Computed values

| Crystal | Symmetry | Case | Functional | Calculated E_gap [eV] | observed |
|---|---|---|---|---|---|
| GaAs | P63/mmc, #194 | under an applied pressure of 12 GPa | PBE+D3(BJ) | 0.00 | GaAs (zincblende, F-43m) at ambient pressure: band gap 1.4 eV |
| Ti2BiAlO6 | P4/mmm, #123 | - | SCAN | 0.00 | - |
| ordered SnS1.4Se0.6 | P3m1, #156 | P3m1 ordered phase, 20% dissimilar pairs | PBEsol0 | 2.12 | SnS1.4Se0.6 (alloy, P-3m1): band gap 1.65 eV (300 K, optical absorption) |
| V6PbGe | P-6m2 | - | GGA-PBE | 0.00 | - |
| TiGe2TaO6 | Fm-3m | at 4 GPa | optB86b-vdW | 0.00 | - |
| B3NPAs | Cm | at 2.5 GPa | GGA-PBEsol | 0.00 | - |
| Ni3Sn2Bi2 | C2/m, #12 | - | GGA-PBEsol | 0.00 | - |
| SrAl2Ga2 | P-3m1 | - | r²SCAN | 0.00 | - |
| ordered MoS0.25Se1.75 | Cm, #8 | - | PBE0@PBE | 1.82 | - |
| Ba2ZrTiO6 | Pmm2, #25 | under biaxial strain of -1% in the (001) plane | GGA-PBE | 2.38 | unstrained Ba2ZrTiO6 (alloy, Pm-3m): band gap 3.3 eV (diffuse reflectance) |
| Pb3GeSSe2Te | - | free-standing 2D crystal | GGA-PBE | 1.12 | - |
| CuAu-type PtNi | - | under an applied pressure of 8 GPa | GGA-PBEsol | 0.00 | Pt0.5Ni0.5 (alloy, disordered fcc, Fm-3m) at ambient pressure: band gap 0 eV (a metal, no gap) |
| Sc2InGaN4 | R-3m | - | GGA-PBE | 1.71 | - |
| PdBr2 | C2/c, #15 | +2.4% shear, axes [001] and [010] | PBE0@PBE | 2.45 | - |
| rutile (TiO2) | - | +2% uniaxial deformation along [100] | HSEsol | 3.32 | unstrained TiO2 (rutile, P42/mnm): band gap 3.0 eV (bulk) |
| Ca4Cl5F3 | P-43m | - | HSE06@PBE | 6.50 | - |
| NaAuRe2O8 | I-4, #82 | under an applied pressure of 6 GPa | HSE06@PBE | 2.32 | - |
| In2AlAsSb2 | P3m1, #156 | cell parameters taken from Ga2AlAsSb2 | LDA | 0.00 | - |
| B1 MgSe | - | under biaxial strain of +1.2% in the (111) plane | GW (G0W0 from PBE) | 2.82 | unstrained MgSe (zincblende, F-43m): band gap 4.0 eV |
| L12 Ni3Pt | Pm-3m, #221 | - | LDA (VWN) | 0.00 | - |
| MoGe3 | Pm-3n, #223 | - | PBE+SOC | 0.00 | - |
| LaCuOSe | P4/nmm | +1% biaxial strain in the (110) plane | GGA-PBE | 1.43 | unstrained LaCuOSe (P4/nmm): band gap 2.8 eV (direct) |
| Ge3C | P-4m2 | +2.4% biaxial strain in the (110) plane | GFN1-xTB (tight binding) | 0.00 | - |
| MgH4ZnO4 | P2/m | +2.4% biaxial strain in the (100) plane, other dimensions held | HSE06@PBE | 4.84 | - |
| InAlPSb | Pmm2 | +1.5% biaxial strain in the (010) plane, other dimensions held | GLLB-SC | 0.79 | - |
| ordered Mg0.4Zn0.6O | Imm2, #44 | - | GGA-PBEsol | 1.53 | Mg0.4Zn0.6O (alloy, wurtzite, P63mc): optical gap 4.35 eV (film, 298 K, direct-gap plot, excitonic edge, barrier layer, optical transmittance) |
| CuCo5S8 | F-43m, #216 | (111) biaxial strain, ε_∥ = +1%, ε_⊥ = 0 | GGA-PBEsol | 0.00 | - |
| WS2 | - | free-standing 2D crystal, isotropic in-plane strain of -2% | GGA-PBE | 1.91 | - |
| TiPtS2Se2 | P2/m, #10 | cell parameters taken from SnPtS2Se2 | rev-vdW-DF2 | 0.00 | - |
| marcasite-type OsP2 | - | +0.8% uniaxial deformation along [010] | HSE03 | 1.28 | unstrained OsP2 (Pnnm): band gap 1.13 eV (powder, 298 K, diffuse reflectance) |
| WS3 | Pm-3m, #221 | under biaxial strain of -2.4% in the (111) plane | PBE0 | 0.00 | - |
| ordered In0.5Al0.5N | P3m1, #156 | under biaxial strain of +1% in the (10-10) plane | HSE06@PBE | 1.91 | In0.5Al0.5N (alloy, wurtzite, P63mc): optical gap 2.56 eV (film, sputtered on sapphire, degenerate n-type 10^20-10^21 cm-3, Burstein-Moss shifted) |